vdW-DF-C09 gives Hf4C3Se (Cmmm) (remark: doubtful: it includes the strain energy of another functional's geometry) a formation energy per atom of -0.97 eV/atom.

HSE gives ZnAl₄As₄Te (R3m, no. 160) an elastic modulus C33 of 137.9 GPa, an elastic modulus C44 of 34.12 GPa, a ν_VRH of 0.262, a polycrystalline P-wave velocity of 5.416 km/s, a S-wave velocity of the polycrystalline material of 3.078 km/s and a θ_D^el of 353.1 K.

optPBE-vdW gives AsS2 (C2/m) (+2% uniaxial strain along [010], other dimensions held) a harmonic mean of the directional hole effective masses of 0.455 m_e, a strain energy per atom of 2.209 meV per atom and an axial stress under uniaxial loading (tensile positive) of 1.481 GPa.

r²SCAN predicts that Mg₃HgZn₃S₇ (R3m, no. 160) has a volume per atom of 21.7 Å3/atom.

PET-MAD-S 1.6+D3(BJ) (machine-learned potential) predicts that Zr2SnS6 (P-3m1) (-3.6% biaxial strain in the (0001) plane) has a volume per atom of 21.7 Å3/atom.

TASK gives Al₅P₂AsSb₂ (Imm2, no. 44) (at p = 3 GPa) an average electron effective mass of 0.50 m_e.

r²SCAN-L predicts that ZnVPO₆ (Cm, no. 8) has a computed bandgap energy of 2.22 eV.

r²SCAN gives BaCa₃S₄ (P4/mmm, no. 123) (same cell size and shape as BaSr₃S₄) an elastic modulus C33 of 58.30 GPa, an elastic modulus C44 of 27.14 GPa, a ν_VRH of 0.173, a polycrystalline P-wave velocity of 4.943 km/s, a S-wave velocity of the polycrystalline material of 3.108 km/s and a θ_D^el of 331.0 K.

GGA-PBEsol gives SrLaFe₂O₅ (P4/mmm, no. 123) a formation energy per atom of -2.25 eV/atom.

r²SCAN predicts that MnCoPtAu₆ (Cm, no. 8) has a ρ_calc of 16.73 g/cm³, a ⟨d_NN⟩ of 2.782 Å, a lattice parameter along the a axis of 9.144 Å, a b lattice parameter of 4.057 Å, a c lattice constant of 8.539 Å and an angle β between the conventional lattice vectors a and c of 110.9 degrees.

revPBE0 predicts that MgHg₂Zn₂Te₅ (C222₁, no. 20) has a computed min. direct gap of 1.774 eV.

TPSS predicts that NdRh₆Ge₄ (P-6m2, no. 187) (remark: doubtful: it includes the strain energy of another functional's geometry) has a formation energy per atom of -0.77 eV/atom.

PET-OMat-S (machine-learned potential) predicts that In₂Al₆As₇Bi (P3m1, no. 156) has a bulk elastic modulus of 57 GPa.

GGA-PBEsol gives V₂CSb (P6₃/mmc, no. 194) a formation energy per atom of -0.38 eV/atom.

M05-2X predicts that SrSiF₆ (R-3, no. 148) has a computed min. direct gap of 13.57 eV.

r²SCAN predicts that AgAlFBr₃ (P1, no. 1) has a ρ_calc of 3.777 g/cm³, a ⟨d_NN⟩ of 2.141 Å, a lattice parameter along the a axis of 5.175 Å, a b lattice parameter of 6.407 Å, a c lattice constant of 6.498 Å and a F-site bond distance averaged over the first neighbor shell of 1.675 Å.

r²SCAN+rVV10 predicts that Sc₂Fe₂Ge₃ (Cmcm, no. 63) has a magnetization M of 0.71 μB/atom.

GGA-PBEsol predicts that Ge6S3Se2Te (Cm) (-2.4% biaxial strain in the (001) plane) has a volume per atom of 21.0 Å3/atom.

mBEEF gives PNO2Cl6 (C2/m) (remark: doubtful: it includes the strain energy of another functional's geometry) a formation energy per atom of -0.34 eV/atom.

GGA-PBEsol predicts that Ta₆V₂Pt (Immm, no. 71) has a bulk elastic modulus of 221 GPa.

HSE predicts that Mn₂V₃GaS₈ (R-3m, no. 166) (remark: not the ground state) has a magnetization M of 1.14 μB/atom.

MACE-MPA-0 (machine-learned potential) predicts that CsNa₂As (R-3m, no. 166) (remark: without LO-TO splitting) has a highest optical phonon frequency at Γ of 194 1/cm.

PET-OMAD-S (machine-learned potential) gives Ru₂Si₃ (P-3m1, no. 164) a volume per atom of 13.8 Å3/atom. In experiments on Ru2Si3 (P-4c2), the volume is 13.47 Å³/atom (diffraction).

r²SCAN gives TiWAlC (P-3m1, no. 164) a volume per atom of 13.4 Å3/atom.